Crystal & Symmetry & Case & Method & Remark & Result & experiment \\
\hline
BaGe2 & P-3m1, trigonal & - & r2SCAN & - & average volume per atom 27.9 Å3/atom & BaGe2 (I41/amd): volume = 27.76 Å³/atom (diffraction) \\
Tm8Rh3Ir5 & Pm-3m & element: H & r2SCAN & 4f levels left out & average H binding energy at interstitial sites 0.26 eV/atom; volume expansion upon H insertion 2.4 %; hydrogen uptake in atoms per formula unit 2; ΔE vs. competing phases (H-filled host) 32 meV per atom; hydrogen-induced volume expansion per H atom 3.7 Å³ & - \\
aravaipaite (Pb3AlF9·H2O) & P-1, triclinic & - & r2SCAN+rVV10 & - & magnetic moment 0.00 μ_B/atom & - \\
CdNiSb2 & P-3m1, trigonal & nonmagnetic calculation & r2SCAN & - & average volume per atom 22.1 Å3/atom & - \\
Bi2YLu & R-3m, rhombohedral & - & r2SCAN+rVV10 & - & average volume per atom 30.2 Å3/atom & - \\
MoSrO4 & F-43m, cubic & - & r2SCAN & - & average volume per atom 36.5 Å3/atom & MoSrO4 (I41/a): volume = 14.59 Å³/atom (diffraction) \\
RhVAs & P4/nmm, tetragonal & - & r2SCAN & - & density 8.55 g/cc; decomposition energy (negative if stable) 117 meV per atom; cohesive energy 4.83 eV/atom; total density of states (TDOS) at E_F 0.43 per eV per atom & - \\
CrKAs & P4/nmm, tetragonal & - & r2SCAN & - & ΔH_f -0.43 eV/atom & - \\
PtGe2O6 & P4_2/mnm, tetragonal & - & r2SCAN+rVV10 & - & average volume per atom 9.8 Å3/atom & - \\
TcTa & Pm-3m, cubic & - & r2SCAN+rVV10 & - & density 14.64 g/cc; decomposition energy (negative if stable) -182 meV per atom; cohesive energy 8.08 eV/atom; total density of states (TDOS) at E_F 0.21 per eV per atom & - \\
NaLuSe2 & R-3m & - & HSE06 & - & average volume per atom 24.9 Å3/atom & - \\
LuHf2TaO8 & P2 & - & DD-r2SCANH with spin-orbit coupling & - & computed bandgap 6.29 eV & - \\
PbCu6O8 & Fm-3m & - & r2SCAN & - & ΔH_f -0.80 eV/atom & - \\
NbBO4 & I41/a & - & PBE & - & ΔH_f -2.34 eV/atom & - \\
AlAgTlF5 & Amm2, orthorhombic & - & r2SCAN & - & ΔH_f -2.63 eV/atom & - \\
rutile ZnF2 & P4_2/mnm, tetragonal & - & HSE06 & - & computed smallest valence-to-conduction band separation at the same k-point 6.18 eV & band gap = 7.0 eV \\